When unstrained InAs (cubic, F-43m) is measured, the band gap is 0.36 eV (300 K). ZB InAs (-2.4% biaxial strain in the (001) plane) was studied in r2SCAN+D3(BJ), where its calculated minimum direct band gap equals 0.182 eV.
In experiments on BaTiO3 (P4mm), the smallest direct gap is 3.05 eV (298 K, optical absorption). rhombohedral BaTiO3 was studied in HSE, where its calculated minimum direct band gap equals 4.503 eV.
Experimentally, SrTiO3 (Pm-3m) has a smallest direct gap of 3.75 eV (perovskite, ellipsometry). tausonite (SrTiO3) was studied in DFT-LDA, where its calculated minimum direct band gap equals 2.174 eV.
orthorhombic AlNbO4 (No. 65) (+0.8% biaxial strain in the (010) plane) was studied in GW (G0W0@PBE), where its calculated minimum direct band gap equals 2.904 eV.
In the lab, GaP0.5As0.5 (alloy, F-43m) shows a smallest direct gap of 2.04 eV (polycrystal, 1e+17 carriers per cm³, 300 K, electroreflectance). Within HSE06@PBE, monoclinic Ga2AsP (No. 8) (-1% uniaxial strain along [001]) is found to have a calculated minimum direct band gap of 1.662 eV.
Ba3AlAs3 (Cmce) (+1.5% shear strain between [010] and [001]) was studied in HSE06@PBE, where its calculated minimum direct band gap equals 1.301 eV.
monoclinic InGa2AlP4 (No. 8) was studied in DFT-LDA, where its calculated minimum direct band gap equals 1.257 eV.
trigonal HfSSe (No. 156) was studied in GW (G0W0@LDA), where its calculated minimum direct band gap equals 2.261 eV.
In experiments on unstrained WS2 (P63/mmc), the smallest direct gap is 2.0 eV (300 K, A exciton transition energy, exciton binding not added). 2H-WS2 (-1.5% uniaxial strain along [11-20]) was studied in HSE06@PBE, where its calculated minimum direct band gap equals 2.369 eV.
Within B3LYP, orthorhombic SiGe (No. 51) is found to have a calculated minimum direct band gap of 1.821 eV.
Within HSE06@PBE, a 2D form of GaSe is found to have a calculated minimum direct band gap of 3.106 eV.
Within DFT-LDA, hexagonal PbZnS2 (No. 187) is found to have a calculated minimum direct band gap of 1.024 eV.